ScRe6Sn6 in P6/mmm
functional: PBE
density of states within about 0.4 eV of the Fermi energy: 0.883 states/eV per atom

WZr2SnSe8 in P3m1, at the lattice parameters of SnZr2WS8
functional: rev-vdW-DF2
density of states within about 0.4 eV of the Fermi energy: 0.271 states/eV per atom

Al4Ga4N7As in Pm, at p = 4.5 GPa
functional: r2SCAN
density of states within about 0.4 eV of the Fermi energy: 0.048 states/eV per atom

ordered Hf0.5Ti1.5N in Pmn21, (001) plane strained biaxially by -1.2%
functional: WC
density of states within about 0.4 eV of the Fermi energy: 0.510 states/eV per atom

Sc2Ge2Te5 in P3m1, P3m1 ordered phase, 36% dissimilar pairs
functional: rev-vdW-DF2
density of states within about 0.4 eV of the Fermi energy: 0.239 states/eV per atom
total energy with respect to the P-3m1-ordered phase: 3.246 meV/atom

Tl-2201 (CuBa2Tl2O6) in I4/mmm, +4.5% [110] uniaxial strain
functional: PBE
density of states within about 0.4 eV of the Fermi energy: 0.116 states/eV per atom
energy difference ΔE with respect to the unstrained lattice: 8.913 meV/atom
axial stress under uniaxial loading (tensile positive): 3.802 GPa

Te in P4/mmm
functional: PBE+D3
density of states within about 0.4 eV of the Fermi energy: 0.597 states/eV per atom
G_Hill: 10.33 GPa
Hill-averaged Young's modulus: 29.22 GPa
total energy with respect to the P3121 structure: 24.89 meV/atom
VRH Poisson's ratio: 0.414
measured: Te (P3121): Young's modulus 41 GPa; Te (hexagonal, P3121): Poisson's ratio 0.33; Te (trigonal, P3121): shear modulus 16 GPa

Mn2NCl in Pm
functional: r2SCAN+rVV10
density of states within about 0.4 eV of the Fermi energy: 0.241 states/eV per atom
largest local spin magnetic moment μ_spin: 3.744 Bohr magnetons

NiCoSi4 in R-3m
functional: r2SCAN
density of states within about 0.4 eV of the Fermi energy: 0.176 states/eV per atom

Co3RuSi8 in Cmmm
functional: PBE
density of states within about 0.4 eV of the Fermi energy: 0.383 states/eV per atom

Nb2Ti4C3N3 in Pm
functional: r2SCAN
density of states within about 0.4 eV of the Fermi energy: 0.316 states/eV per atom

VMg7 in I4/mmm, (110) plane strained biaxially by +1.2%
functional: LAK
density of states within about 0.4 eV of the Fermi energy: 0.443 states/eV per atom
largest local spin magnetic moment μ_spin: 2.783 Bohr magnetons

Ni7Pt5Fe4 in P-4m2, +4.5% shear, axes [100] and [001]
functional: PBEsol
density of states within about 0.4 eV of the Fermi energy: 0.903 states/eV per atom
spin polarization near the Fermi level: -50.46 %
largest local spin magnetic moment μ_spin: 3.022 Bohr magnetons
energy difference ΔE with respect to the unstrained lattice: 10.27 meV/atom
stress in shear: 5.960 GPa

MnCuSb in I-4m2, +2% [001] uniaxial strain
functional: PBE
density of states within about 0.4 eV of the Fermi energy: 0.393 states/eV per atom
largest local spin magnetic moment μ_spin: 3.749 Bohr magnetons
measured: unstrained MnCuSb (F-43m): ordered moment 3.4 μB (for Mn, 10 K, time-of-flight neutron powder diffraction refinement)

RuPtAgAl in F-43m
functional: r2SCAN
density of states within about 0.4 eV of the Fermi energy: 0.785 states/eV per atom

NiO in P4/mmm, at the lattice parameters of SnO
functional: vdW-DF-C09
density of states within about 0.4 eV of the Fermi energy: 0.948 states/eV per atom
spin polarization near the Fermi level: -52.27 %
largest local spin magnetic moment μ_spin: 0.963 Bohr magnetons
measured: unstrained NiO (rock salt, Fm-3m): ordered moment 2 μB (for Ni)

Zn2Sr in Cmmm
functional: SCAN
density of states within about 0.4 eV of the Fermi energy: 0.653 states/eV per atom

Fe4CaO8 in R-3m
functional: PBE
density of states within about 0.4 eV of the Fermi energy: 0.652 states/eV per atom
spin polarization near the Fermi level: -99.50 %
largest local spin magnetic moment μ_spin: 1.433 Bohr magnetons

VNb4TaN6 in P-6, uniaxial strain ∥ [1-100]: +2%, transverse dimensions constant
functional: LDA
density of states within about 0.4 eV of the Fermi energy: 0.234 states/eV per atom

CdAgC12 in P6/mmm
functional: PBEsol
density of states within about 0.4 eV of the Fermi energy: 0.078 states/eV per atom

W2NbTaSe8 in P-6m2
functional: GFN1-xTB (tight binding)
density of states within about 0.4 eV of the Fermi energy: 0.523 states/eV per atom

ordered NbSe1.5Te0.5 in P-6m2, P3m1 ordered phase, 15% dissimilar pairs
functional: PBEsol
remark: doubtful
density of states within about 0.4 eV of the Fermi energy: 0.732 states/eV per atom

Ni4PtRuSi6 in I-42m
functional: LDA
density of states within about 0.4 eV of the Fermi energy: 0.477 states/eV per atom

GeCd2Zn5O8 in P3m1
functional: PBEsol
density of states within about 0.4 eV of the Fermi energy: 0.055 states/eV per atom